{"compound": "K2GeAs2", "space_group": "No. 72", "system": "ε_biax = +3% in the (001) plane", "method": "MACE-MPA-0 (machine-learned potential)", "V/N [Å³ per atom]": 33, "experiment": "unstrained K2GeAs2 (Ibam): volume 30.58 Å³/atom (diffraction)"}
{"compound": "rutile (TiO2)", "method": "PET-OMAD-S+D3(BJ) (machine-learned potential)", "V/N [Å³ per atom]": 10, "experiment": "volume 10.40 Å³/atom (diffraction)"}